When HfZrO4 (C2/m) (+1% biaxial strain in the (010) plane, other dimensions held) is calculated with MACE-MPA-0 (machine-learned potential), the energy relative to the unstrained cell is 3.629 meV/atom and the mean in-plane stress, positive in tension is 5.081 GPa. We ran PBE0@PBE on Mo₂S₂SeTe (P3m1) (-2% uniaxial strain along [0001]) and found that its theoretical smallest direct gap is 1.766 eV. When Sn2PbSi (R3m) is calculated with PET-OMAD-S (machine-learned potential), the elastic constant C44 is 16.69 GPa, the Poisson's ratio (Hill average) is 0.306, the longitudinal speed of sound in a polycrystal is 3.306 km/s, the transverse speed of sound in a polycrystal is 1.748 km/s and the elastic Debye temperature is 182.9 K. When ZrPdSe₄ (P2/m) is calculated with GGA-PBEsol, the density of states within about 0.2 eV of the Fermi level is 0.343 states/eV per atom. We ran PET-MAD-S 1.6 (machine-learned potential) on YSc (P-6m2) (+2.4% biaxial strain in the (0001) plane) (remark: without LO-TO splitting) and found that its highest zone-center phonon frequency is 171 cm-1. When Ga4Al3As7 (Cm) (Cm order with 48% unlike pairs) is calculated with r²SCAN, the hole mass (harmonic mean over directions) is 0.186 m_e. When K4ZnP2 (C2221) is calculated with LDA, the volume is 29 Å³/atom. Experiment gives K4ZnP2 (R-3m) a volume of 34.53 Å³/atom (diffraction). We ran GGA-PBEsol on stannite Cu₂CdSiTe₄ (I-42m) (+1.6% uniaxial strain along [110]) and found that its energy relative to the unstrained cell is 1.107 meV/atom.